Computed values

According to PBE+D3(BJ), PtTe4Ti (P2/m, #10) has a total magnetic moment per atom of 0.04 Bohr magnetons per atom.
According to RPBE, PbSi (P63mc, #186) (on the lattice of SiIn) has a density of states within about 0.2 eV of the Fermi energy of 0.275 states/eV per atom and a mean magnitude of the group velocity on the Fermi surface of 4.844 10⁵ m/s.
At the PBE level, GST124 (GeSb2Te4) (I-4m2, #119) (at 2 GPa) shows a mean atomic volume of 30.7 Å3/atom.
At the PBE level, NbO8V2W (P2/m, #10) (-1.5% uniaxial strain along [100]) shows a density of states within about 0.4 eV of the Fermi energy of 0.501 states/eV per atom, a spin polarisation near the Fermi level of 69.83 %, a maximum local spin moment of 1.634 Bohr magnetons, an E_strained − E_unstrained of 1.212 meV per atom and a uniaxial stress σ (positive in tension) of -2.172 GPa.
According to LDA, FeCr2Se4 (C2/m) (+3% biaxial strain in the (010) plane) has a density of states within about 0.2 eV of the Fermi energy of 0.981 states/eV per atom, an E_strained − E_unstrained of 17.36 meV per atom and a mean in-plane stress (negative in compression) of 5.493 GPa.
At the Vashishta (force field) level, 3C-SiC (F-43m) (+3% uniaxial strain along [110], other dimensions held) shows an E_strained − E_unstrained of 10.96 meV per atom and a uniaxial stress σ (positive in tension) of 10.92 GPa.
At the r2SCAN0 level, S3SeSnZr (P3m1, #156) (on the lattice of TiSnS3Se) shows a calculated smallest direct gap of 2.780 eV.
According to MACE-MPA-0 (machine-learned potential), Nb4AsP3 (Cm) has a formation enthalpy of -0.89 eV per atom.
At the PBE+D3(BJ) level, H3LiO3Si (Pna21, #33) shows a mean atomic volume of 10.1 Å3/atom.
In the lab, CuInO2 (R-3m) at ambient pressure shows a volume of 13.60 Å³/atom (diffraction). According to r2SCAN, delafossite CuInO2 (at 1.5 GPa) has a mean atomic volume of 13.6 Å3/atom.
According to PET-OMat-S (machine-learned potential), full-Heusler AlFe2V (-4.5% uniaxial strain along [001]) has a mean atomic volume of 11.3 Å3/atom.
According to MACE-MPA-0+D3(BJ) (machine-learned potential), wurtzite magnesia (P63mc, #186) (-0.8% uniaxial strain along [1-100]) has an E_strained − E_unstrained of 0.294 meV per atom and a uniaxial stress σ (positive in tension) of -1.004 GPa.
At the GFN1-xTB (tight binding) level, B6N5Sb (Cm, #8) (remark: doubtful: it relaxed to a cell whose proportions differ from the given one's by over 8%; without LO-TO splitting) shows a highest optical phonon frequency at Γ of 1292 cm-1.
According to PET-OMat-S (machine-learned potential), Hf3N2Ti (Cc, #9) has a mean atomic volume of 14.8 Å3/atom.
According to PBEsol, BrCo2N (P-4m2, #115) (on the lattice of Co2NCl) has a mean magnitude of the group velocity on the Fermi surface of 2.265 10⁵ m/s, an elastic stiffness constant C11 of 292.1 GPa, an elastic stiffness constant C12 of 97.89 GPa, an elastic stiffness constant C13 of 158.7 GPa, an elastic stiffness constant C33 of 331.6 GPa and an elastic stiffness constant C44 of -4.41 GPa.
When WS2 (R3m) is measured, the volume is 17.74 Å³/atom (diffraction). At the LDA level, tungsten disulphide (WS2) (P-3m1, #164) shows a mean atomic volume of 17.0 Å3/atom.